Co₄FeTa in #216 by SCAN+rVV10 => density of states within about 0.2 eV of the Fermi energy 1.036 states/eV per atom, electron spin polarization in an energy window around E_F -56.10 %, maximum spin magnetic moment on a single atom 2.896 μ_B
AlPtCo₅Mo in #38 by MACE-MPA-0 (machine-learned potential) => lowest ω_opt(Γ) (< 0 if imaginary) 89.25 cm-1
AgAuSi₄P₄ in #13 by r2SCAN meta-GGA (remark: doubtful: it includes the strain energy of another functional's geometry) => formation enthalpy 0.18 eV/atom
AlNiMoTa in #216, -0.75% uniaxial strain along [001] by r2SCAN meta-GGA => ρ 10.28 g/cm^3, average nearest-neighbor distance ⟨d_NN⟩ 2.670 Å, min. Mo–1NN distance 2.670 Å, distance from molybdenum to the furthest atom in its first coordination sphere 2.670 Å, average lateral strain 0.238 %
bcc indium metal by AM05 => density of states within about 0.2 eV of the Fermi energy 0.448 states/eV per atom, Fermi velocity averaged over the Fermi surface 15.29 10⁵ m/s, second-order elastic constant C11 42.29 GPa, second-order elastic constant C12 43.60 GPa, second-order elastic constant C44 12.35 GPa
Al₄In₂YGd in #123 by HSE06 hybrid DFT => magnetization M 0.88 μB per atom
Sc₄InC₂Pb in #187 by r²SCAN-L => V/N 18.6 Å³/atom
Y₄Sr₄Ba in #139 by SevenNet-l3i5 (machine-learned potential) => lowest ω_opt(Γ) (< 0 if imaginary) 47.00 cm-1
CuAgIr₄ in #38 by r²SCAN+SOC => density of states within about 0.2 eV of the Fermi energy 1.114 states/eV per atom
PbAg₂SiO₄ in #82, at 16 GPa by r2SCAN meta-GGA => calculated band gap E_g 1.63 eV
Al₄CoFeO₈ in #216, on the lattice of CdCoAl4O8 by r2SCAN meta-GGA => magnetization M 0.50 μB per atom
In6WO12 in R-3 by evGW0@PBEsol => calculated band gap E_g 3.15 eV
Cu2Sb-type manganese aluminum germanide by rev-vdW-DF2+SOC => magnetization M 0.58 μB per atom [lab value: saturation moment per atom 0.567 μB (Cu2Sb type, spontaneous moment)]
Sb₂SeS₂, sheet, -1.5% biaxial strain in its plane by PBEsol+D3(BJ) => E_vac − E_VBM 5.23 eV
RbGeTe₂ in #140 by MS1 (remark: doubtful: it includes the strain energy of another functional's geometry) => formation enthalpy -0.50 eV/atom
Ni₅Ba₆O₁₅ in #155, +2% biaxial strain in the (10-10) plane, other dimensions held by r2SCAN meta-GGA => maximum spin magnetic moment on a single atom 1.623 μ_B, strain energy per atom 8.311 meV per atom, mean in-plane normal stress in the tension-positive convention 4.959 GPa
ilmenite nickel titanium trioxide by DFT (PBEsol) (remark: doubtful) => conduction-band effective mass 2.16 m0
strontium metaniobate in #162, -0.8% biaxial strain in the (0001) plane by HSE06 hybrid DFT => calculated band gap E_g 5.43 eV [lab value: unstrained SrNb2O6 (P21/c): band gap 4.18 eV (powder, UV-vis diffuse reflectance absorption edge)]
Zn₂RuZr₃ in #139, I4/mmm order with 67% unlike pairs by r²SCAN+SOC (remark: doubtful: it includes the strain energy of another functional's geometry) => ΔE relative to the P4/mmm configuration 48.98 meV per atom
Ti2Co3Al2 in R3m by EAM (force field) (remark: doubtful: it relaxed to a cell whose proportions differ from the given one's by over 8%) => K_0 114 GPa
SnSc₂CdO₆ in #146 by HSE06 hybrid DFT => strong-absorption onset (α = 10 μm⁻¹) 5.292 eV, reflectance at 589 nm 11.22 %, real part of the complex refractive index at 589 nm 2.007, k at 589 nm 0.000, real part of the complex refractive index at 193 nm 2.615, k at 193 nm 0.518
Co₂Np in #166 by r2SCAN meta-GGA (remark: doubtful: the cells may be in different spin or electronic states, so their differences needn't come from the stated change) => density of states within about 0.4 eV of the Fermi energy 1.242 states/eV per atom, electron spin polarization in an energy window around E_F -36.31 %, maximum spin magnetic moment on a single atom 3.917 μ_B [lab value: Co2Np (Fd-3m): ordered moment 0.5 μB (powder, for Np, 5 K, polarized neutron diffraction at 60 kOe)]
In₃Ru in #136, -0.8% uniaxial strain along [100] by r2SCAN meta-GGA => strain energy per atom 0.581 meV per atom, tension-positive uniaxial stress -0.975 GPa
NiSiP₂ in #115, -1% biaxial strain in the (001) plane by DFT (PBEsol) => density of states within about 0.2 eV of the Fermi energy 0.361 states/eV per atom, Fermi velocity averaged over the Fermi surface 5.277 10⁵ m/s, strain energy per atom 1.145 meV per atom, mean in-plane normal stress in the tension-positive convention -1.262 GPa
BiNa₂SbO₄ in #5 by DFT (PBEsol) => conduction-band effective mass 0.38 m0
ordered Ir₂Si₀.₅Ge₀.₅ in #31 by SevenNet-0 (machine-learned potential) (remark: doubtful: it relaxed to a cell whose proportions differ from the given one's by over 8%; without LO-TO splitting) => maximum zone-center phonon frequency (no LO-TO splitting) 345 cm-1
TaPt₂S₆ in #12 by HSE06 hybrid DFT => density of states within about 0.2 eV of the Fermi energy 0.385 states/eV per atom
Nb₂PdS₆ in #12, at 0.5 GPa by r²SCAN+D3(BJ) => density of states within about 0.2 eV of the Fermi energy 0.141 states/eV per atom
CsRbLa2O4 in P-6m2, -2% uniaxial strain along [1-100] by SevenNet-l3i5 (machine-learned potential) => V/N 20.7 Å³/atom
Bi₂In₈Ag in #12, -3.6% biaxial strain in the (100) plane by DFT (PBEsol) => a 17.48 Å, b-axis lattice constant 4.897 Å, c-axis lattice parameter 6.690 Å, ρ 8.455 g/cm^3, average nearest-neighbor distance ⟨d_NN⟩ 3.034 Å, min. Bi–1NN distance 3.169 Å
Sc₂GeO₅ in #15, -2% uniaxial strain along [010] by r2SCAN meta-GGA => strain energy per atom 3.031 meV per atom, tension-positive uniaxial stress -3.801 GPa
WMoSe4 in P-6m2, P-6m2 order with 0% unlike pairs by HSE06+D3 => a 3.268 Å, c-axis lattice parameter 13.13 Å, ρ 8.148 g/cm^3, average nearest-neighbor distance ⟨d_NN⟩ 2.510 Å